First-principles data

| formula | space group | system | experiment | method | remark | result |
|---|---|---|---|---|---|---|
| Ga6AlP3As4 | R3m | +1% biaxial strain in the (0001) plane | - | PBEsol | - | out-of-plane strain normal to (0001) -0.458 % |
| hexagonal K2NF | P-6m2 | at p = 5 GPa | - | PBEsol | - | computed energy band gap 0.0 eV |
| cubic Pb3SiO | Pm-3m | - | - | PBEsol | - | formation enthalpy -0.1 eV/atom |
| hexagonal ReTiSi | P-62m | uniaxial strain ε = +3% along [0001] | - | optB88-vdW | - | electronic density of states near the Fermi level (within about 0.2 eV) 0.273 states/eV per atom; strain energy 9.794 meV per atom; uniaxial stress (+ tensile, − compressive) 7.007 GPa |
| monoclinic AlGa2BAs4 | Pm | at p = 3 GPa | - | LDA | - | computed lowest direct bandgap 0.649 eV |
| trigonal Ga2InN3 | P3m1 | (0001) in-plane biaxial strain of +1% | - | GLLB-SC | - | conduction-band effective mass 0.12 m0 |
| NiO | - | free-standing 2D crystal | - | PBE | - | WF 4.9 eV |
| rhombohedral Al2SnGeO6 | R3 | (0001) in-plane biaxial strain of +1.2% | - | PBEsol | - | cell parameter a 5.164 Å; c-axis length 13.54 Å; crystal density 5.437 g/cm³; mean nearest-neighbour distance 1.948 Å; shortest center-to-vertex distance in the Sn coordination polyhedron 2.318 Å; longest Sn bond length in the first coordination shell 2.318 Å |
| tetragonal PbMg2SiP4 | I-4 | at p = 10 GPa | - | PBEsol | - | cell parameter a 5.680 Å; c-axis length 10.22 Å; crystal density 4.106 g/cm³; mean nearest-neighbour distance 2.283 Å; ⟨d_NN⟩ (Pb site, 4-fold coordination) 2.510 Å |
| orthorhombic Co2Rh2Ru2TiTa | Pmmm | (001) in-plane biaxial strain of +2.4% | - | PET-OMAD-S (machine-learned potential) | - | atomic volume 13 Å³/atom |
| Hf3S2Te3Se | - | free-standing 2D crystal | - | LDA | - | WF 5.1 eV |
| hexagonal Ga2SeS | P6_3mc | ε_biax = +1.5% in the (0001) plane, all other strains zero | unstrained GaSe0.5S0.5 (alloy, layered hexagonal, P63/mmc): highest zone-centre phonon 340 cm⁻¹ (Raman spectroscopy) | PBE+D3(BJ) | without LO-TO splitting | top zone-centre optical mode 325 1/cm |
| orthorhombic MoNb2Si6 | C222 | (001) in-plane biaxial strain of -0.75% | - | r2SCAN | - | electronic density of states near the Fermi level (within about 0.2 eV) 0.314 states/eV per atom; strain energy 2.199 meV per atom; average in-plane stress (σ_xx + σ_yy)/2 (tensile > 0) -3.082 GPa |
| tetragonal NaK3Cs2O2Te | P-4m2 | - | - | PBEsol | doubtful: the gap is so narrow that the bands may be inverted | conduction-band effective mass 0.32 m0 |
| trigonal CdPbS2 | P3m1 | - | - | PET-OMat-S (machine-learned potential) | - | formation enthalpy -0.5 eV/atom |
| orthorhombic CaCO3 | Pnma | (001) in-plane biaxial strain of -1.6% | - | PBEsol | - | reciprocal of the direction-averaged inverse hole effective mass 2.548 m0; strain energy 1.740 meV per atom; average in-plane stress (σ_xx + σ_yy)/2 (tensile > 0) -1.340 GPa |
| trigonal MoTiSe3Te | P3m1 | - | - | PBE+D3(BJ) | - | formation enthalpy -0.7 eV/atom |
| GeSiO4 | P21/c | -1% uniaxial strain along [001] | - | PBE | - | longest Si bond length in the first coordination shell 1.861 Å; average transverse strain 0.261 % |
| trigonal AuRhRb4C4 | P-3m1 | - | - | optB88-vdW | - | conduction-band effective mass 0.31 m0 |
| alpha-MoB2 | - | - | - | PBE | - | electronic density of states near the Fermi level (within about 0.2 eV) 0.501 states/eV per atom; average electron speed at the Fermi level 6.425 10⁵ m/s |
| tetragonal MgGeSi2P4 | I-4 | - | - | PBEsol | - | formation enthalpy -0.2 eV/atom |
| CdAl2SnSb4 | Cm | - | - | PBEsol | - | formation enthalpy 0.0 eV/atom |
| rhombohedral TiAl2CaO6 | R32 | - | - | r2SCAN | doubtful | conduction-band effective mass 2.06 m0 |
| hexagonal V5HfN6 | P-6m2 | - | - | PET-OMat-S (machine-learned potential) | without LO-TO splitting | top zone-centre optical mode 683 1/cm |
| TiNbFe4 | P3m1 | - | - | PBE | - | magnetic moment per atom 0.0 μ_B/atom |
| tetragonal NbZrN2 | P4/mmm | - | - | PBE | - | softest optical mode frequency at q = 0 (negative if unstable) 151.4 1/cm |
| monoclinic HfSi2GeO8 | Cm | - | - | PBE | - | crystal density 5.647 g/cm³; mean nearest-neighbour distance 1.819 Å; cell parameter a 10.07 Å; unit-cell parameter b 3.697 Å; c-axis length 7.380 Å; conventional unit-cell parameter β 111.2 deg |
| tetragonal TiHfCaBaO6 | I-4 | at p = 7.5 GPa | - | optB88-vdW | - | computed lowest direct bandgap 3.043 eV |
| tetragonal ZnSn2CaO4 | I4mm | - | - | PBE+D3(BJ) | - | reciprocal of the direction-averaged inverse hole effective mass 1.382 m0 |
| orthorhombic HfTi2CN2 | Imm2 | - | - | PET-MAD-S 1.6 (machine-learned potential) | - | atomic volume 11 Å³/atom |
| orthorhombic SiO2 | C222_1 | (100) in-plane biaxial strain of -1.5% | unstrained SiO2 (C2221): volume 15.08 Å³/atom (diffraction) | non-SCC DFTB (tight binding) | - | atomic volume 13 Å³/atom |
| monoclinic AlAgPt2Mo12 | P2/m | (010) in-plane biaxial strain of -3% | - | LDA | - | electronic density of states near the Fermi level (within about 0.4 eV) 0.789 states/eV per atom |